First-principles data

monoclinic In3AlGa2N6 (C2/m) was studied in DFT-PBEsol, where its calculated band gap equals 0.59 eV.
Within PET-OMAD-S+D3(BJ) (machine-learned potential), a sheet of trigonal HfO2 (P-3m1) (3 ML) is found to have a cleavage energy of 0.61 J/m2.
Within WC, the trigonal MgCdSSe(11-20) surface (P3m1) (16.7 Å thick) is found to have an electron affinity of 4.23 eV.
Li2Zn2AsP (P-4m2) was studied in DFT-PBE, where its volume equals 16.8 Å³/atom.
Within AM05, corundum-type Lu2S3 (remark: doubtful: it includes the strain energy of another functional's geometry) is found to have a formation energy of -2.01 eV/atom.
Within PET-OMAD-S+D3(BJ) (machine-learned potential), Li3As (P6/mmm) is found to have a volume of 20.0 Å³/atom. Measurements on Li3As (P63/mmc) find a volume of 16.27 Å³/atom (diffraction).
Within DFT (LDA), a sheet of NbSe2 (P63/mmc) (2 layers) is found to have a work function of 5.83 eV. Experimentally, NbSe2 (P63/mmc) has a work function of 5.9 eV.
the trigonal SnSi3C4(11-20) surface (P3m1) (4.8 Å thick) was studied in DFT-PBE, where its mean distance to the nearest neighbour equals 1.863 Å, its distance between the film's outermost nuclei equals 3.807 Å and its shortest distance between two atoms equals 1.771 Å.
A sheet of Pb8Se5S3 was studied in DFT-PBEsol, where its ionization energy equals 4.38 eV.
The (11-20) surface of AuCrO2 (R-3m) (9.1 Å film) was studied in vdW-DF-C09, where its electron affinity equals 4.25 eV.
Within DFT-PBEsol, a neutral Se interstitial (Se(i)) in trigonal Cd3SSeTe (P3m1) (24-atom simulation cell, with respect to the elemental phases) is found to have a formation energy of 1.35 eV.
Within DFT-PBE, dolomite-type CaB2SnO6 is found to have a calculated widest gap near the Fermi level of 3.687 eV and a calculated gap between filled and empty levels of 3.687 eV.
Cl substituting for S (ClS) (site 3 of 3) in monoclinic Al2S3 (Cc) (substituted fraction x = 1/18) was studied in DFT-HSE06, where its calculated widest gap near the Fermi level equals 1.875 eV, its calculated gap between filled and empty levels equals 1.000 eV, its net spin moment of the cell equals 1 μB and its largest spin moment on one atom equals 0.234 μB. Experiment gives undoped Al2S3 (wurtzite) a band gap of 4.1 eV (298 K).
The (100) surface of CsCNO (Pnma) (7.8 Å film) was studied in DFT-PBEsol, where its mean distance to the nearest neighbour equals 1.656 Å, its distance between the film's outermost nuclei equals 6.764 Å and its shortest distance between two atoms equals 1.199 Å.
Within PBE+D3(BJ), a sheet of Ge3H (outermost H replaced by Cl) is found to have a calculated smallest direct gap of 0.326 eV.
Within DFT-PBEsol, a neutral O interstitial in Ge5Si2 (P-1) (28-atom cell, Ge-rich) is found to have a formation energy of -2.09 eV.